Simulation summary

We ran GGA-PBE on GeSi3O8 (C2/m) (biaxial ε∥ = +2%, (100) plane) and found that its calculated energy gap is 3.53 eV.
When FeNiGe (P63/mmc) (+2.4% biaxial strain in the (11-20) plane, other dimensions held) is calculated with GGA-PBE, the net spin moment is 0.84 Bohr magnetons per atom.
We ran GGA-PBEsol on AlSc5N6 (C2/m) and found that its length of lattice vector a is 16.18 Å, its b is 3.119 Å, its cell parameter along the c axis is 5.415 Å, its ρ is 4.323 g/cm^3, its mean nearest-neighbour distance is 2.183 Å and its β (conventional cell) is 109.2 degrees.
We ran PBE+D3 on Pb3Si3N8 (R3) and found that its E_f is 0.20 eV per atom.
When RhAl3 (Pm-3m) is calculated with PET-MAD-S 1.6 (machine-learned potential), the modulus of rigidity (Hill average) is 64.28 GPa, the Young's modulus E in the Hill approximation is 166.2 GPa, the stiffness matrix element C11 is 202.6 GPa, the stiffness matrix element C12 is 99.28 GPa, the stiffness matrix element C44 is 74.41 GPa and the νH is 0.293.
Experimentally, LaS (Fm-3m) at ambient pressure has a volume of 24.24 Å³/atom (diffraction). When rock-salt lanthanum monosulphide (Fm-3m) (P = 0.5 GPa) is calculated with GGA-PBEsol, the V/N is 24.3 Å^3/atom.
When MoWS2Se2 (P-6m2) (-0.75% uniaxial deformation along [1-100]) is calculated with PBE+D3(BJ) (remark: doubtful), the static dielectric constant κ is 13.3.
We ran PET-OMat-S (machine-learned potential) on PbGeC2 (P-4m2) (+1% uniaxial deformation along [110]) and found that its strain energy Es is 0.788 meV/atom and its uniaxial tensile stress (negative in compression) is 1.618 GPa.